Computed values

Formula; Space group; Case; Functional; Mean atomic volume [Å3/atom]; measured
CsMnO4Rb2; I-4; -; r2SCAN; 23.4; -
Ba5OSb2Se; P4/mmm; -; WC; 36.0; -
BaSrMn4O8; P-31m; -; r2SCAN; 15.0; -
CoNiPd4Sn2; Pmmm; -; HISS; 15.1; -
Ag4Al5Ni; P3m1; -; PET-OMat-S (machine-learned potential); 16.1; -
spinel Cr2CuSe4; -; -1.5% uniaxial strain along [111]; PBEsol; 19.0; unstrained Cr2CuSe4 (Fd-3m): volume = 19.72 Å³/atom (293 K, diffraction)
FH6NSi; R3m; at 1 GPa; r2SCAN+D3(BJ); 9.2; -
NaSrHfNbO6; F-43m; +1% biaxial strain in the (001) plane; r2SCAN; 13.3; -
CSi; P3m1; -1% biaxial strain in the (11-20) plane; GFN1-xTB (tight binding); 11.1; unstrained CSi (R3m): volume = 10.35 Å³/atom (diffraction)
B12Np; Fm-3m; -; HISS; 7.9; -
ScInS3; Cmc21; -; LDA; 22.0; -
LaSi2Zn; P2_1/m; -; SevenNet-0 (machine-learned potential); 19.9; -
CoNiSi; P4/nmm; -; PBEsol; 11.2; -
Co4NiPt; P-6m2; -; MACE-MPA-0 (machine-learned potential); 12.0; -
Ba4SSe3; Cmmm; -; TM; 35.0; -
AgAu2Ba4Bi; R-3m; -; PBEsol; 32.9; -
CuZr; Pm-3m; -; MACE-MPA-0 (machine-learned potential); 17.5; -
As3B2In2P; Cm; +1.5% biaxial strain in the (010) plane; PET-OMAD-S (machine-learned potential); 19.7; -
C4Te6; P2_1/c; at 2 GPa; r2SCAN+D3(BJ); 24.3; -
BIn2NP2; Cm; -; PBEsol; 16.8; -
CuGeSbSe; R3m; -; r2SCAN; 24.5; -
Cr8Hf2TaTi; P-4m2; -; PBEsol; 13.8; -
Ca6IrO; P-31m; -; PBEsol; 30.8; -
NbGeO4; Cmmm; +2% biaxial strain in the (001) plane; BEEF-vdW; 11.3; -